Q: What does DFT (LDA) give for NiPtFeMn (space group P4mm) (-1.5% biaxial strain in the (100) plane)?
A: The average volume per atom is 11.6 Å³/atom.

Task: estimate the DFT (LDA) result for BiSbSe2Te (space group R3m).
Answer: average volume per atom 28.2 Å³/atom

Task: estimate the GFN1-xTB (tight binding) result for Al3GaP4 (space group P-43m).
Answer: average volume per atom 21.7 Å³/atom

In the lab, TaC (Fm-3m) at ambient pressure shows a volume of 11.04 Å³/atom (diffraction).
Task: estimate the DFT-PBEsol result for TaC (space group P3m1) (at 2 GPa).
Answer: average volume per atom 13.6 Å³/atom

Task: estimate the DFT-r2SCAN result for Ba2BiTaO6 (space group I4/m) (+1.2% uniaxial strain along [001]).
Answer: average volume per atom 15.8 Å³/atom

Task: estimate the DFT-PBE result for Zn2CuAg (space group P4/mmm) (+3% uniaxial strain along [110]).
Answer: average volume per atom 14.7 Å³/atom

Experiment gives CuCl (P63mc) a volume of 21.25 Å³/atom (diffraction).
Task: estimate the DFT-PBE result for CuCl (space group I41/amd).
Answer: average volume per atom 23.4 Å³/atom

Q: What does RPBE give for CoMo (space group Pm-3m)?
A: The average volume per atom is 13.8 Å³/atom.

Task: estimate the DFT (LDA) result for SrNi2Ge2 (space group I4/mmm) (+2% uniaxial strain along [001]).
Answer: average volume per atom 17.0 Å³/atom

Q: What does DFT-PBEsol give for RuTiW2O8 (space group P2/m) (+1% biaxial strain in the (001) plane)?
A: The average volume per atom is 10.8 Å³/atom.

As measured, BiSe (Fm-3m) has a volume of 26.87 Å³/atom (diffraction).
Task: estimate the DFT (LDA) result for BiSe (space group P63/mmc).
Answer: average volume per atom 26.6 Å³/atom

In the lab, Fe (Im-3m) shows a volume of 11.73 Å³/atom (diffraction).
Task: estimate the PET-OMAD-S (machine-learned potential) result for hcp Fe (space group P63/mmc).
Answer: average volume per atom 9.8 Å³/atom